Calculated properties

## K2Li2MoO4 (C2/m, no. 12)
CHGNet 0.3.0 (machine-learned potential) results
V/N: 14.0 Å³/atom

## HCl (I4mm), at 1.5 GPa
DFT (LDA) results
V/N: 14.4 Å³/atom
measured: HCl (Cmc21) at ambient pressure: volume 19.77 Å³/atom (diffraction)

## Sr2Au2PAs (P-6m2), +2.4% uniaxial strain along [11-20]
DFT (PBEsol) results
strain energy: 5.250 meV per atom
uniaxial normal stress (compression negative): 3.023 GPa

## theta-dinickel silicide
LAK results
N(E) within ~0.2 eV of E_F: 0.540 states/eV per atom

## Nb2RuIrO8 (Imm2), +0.5% biaxial strain in the (001) plane
TPSS results
N(E) within ~0.4 eV of E_F: 0.246 states/eV per atom
spin polarization ratio near the Fermi energy: -29.86 %
highest spin moment of any atom: 0.633 Bohr magnetons

## KSnTa2O6 (Fm-3m, no. 225)
hybrid DFT (HSE06) results
N(E) within ~0.2 eV of E_F: 0.216 states/eV per atom

## ZrSiO4 (zirconium orthosilicate) (R-3m, no. 166)
DFT (r2SCAN) results
V/N: 9.4 Å³/atom
measured: ZrSiO4 (I41/amd): volume 10.86 Å³/atom (diffraction)

## Mo3Cr2 (P4/mmm, no. 123)
DFT (PBEsol) results
V/N: 13.7 Å³/atom

## Ti4MoSi3 (Cmmm, no. 65), external pressure of 4 GPa
DFT (PBEsol) results
V/N: 14.1 Å³/atom

## NaScAs2O7 (C2, no. 5), (001) plane strained biaxially by +2%, remaining dimensions unchanged
hybrid DFT (HSE06) results
calculated smallest direct gap: 5.637 eV
strain energy: 6.042 meV per atom
average of the two in-plane principal stresses (tension taken as positive): 3.926 GPa

## Au6In2Ag (C2/m, no. 12)
DFT (PBEsol) results
formation energy: -0.11 eV/atom

## UGeSe (I4/mmm, no. 139), +1.5% strain applied along the [001] axis
LDA (VWN) results
N(E) within ~0.2 eV of E_F: 1.829 states/eV per atom
spin polarization ratio near the Fermi energy: 71.72 %
highest spin moment of any atom: 1.661 Bohr magnetons
measured: unstrained UGeSe (UGeTe type, I4/mmm): ordered moment 0.3 μB (for U)

## ordered BaLaCuSe1.5S1.5 (Pm, no. 6), +3% (001) biaxial strain
SCAN results
calculated band gap: 1.26 eV

## rocksalt gallium(II) telluride, external pressure of 2 GPa
HISS results
N(E) within ~0.2 eV of E_F: 0.352 states/eV per atom
Fermi velocity averaged over the Fermi surface: 12.66 10⁵ m/s

## RuPtP (F-43m, no. 216), -0.5% (110) biaxial strain
DFT (PBEsol) results
V/N: 14.1 Å³/atom

## ordered Si0.375Ge0.625 (R3m, no. 160), +1.5% (0001) biaxial strain
GW (G₀W₀@r2SCAN) results
calculated band gap: 0.83 eV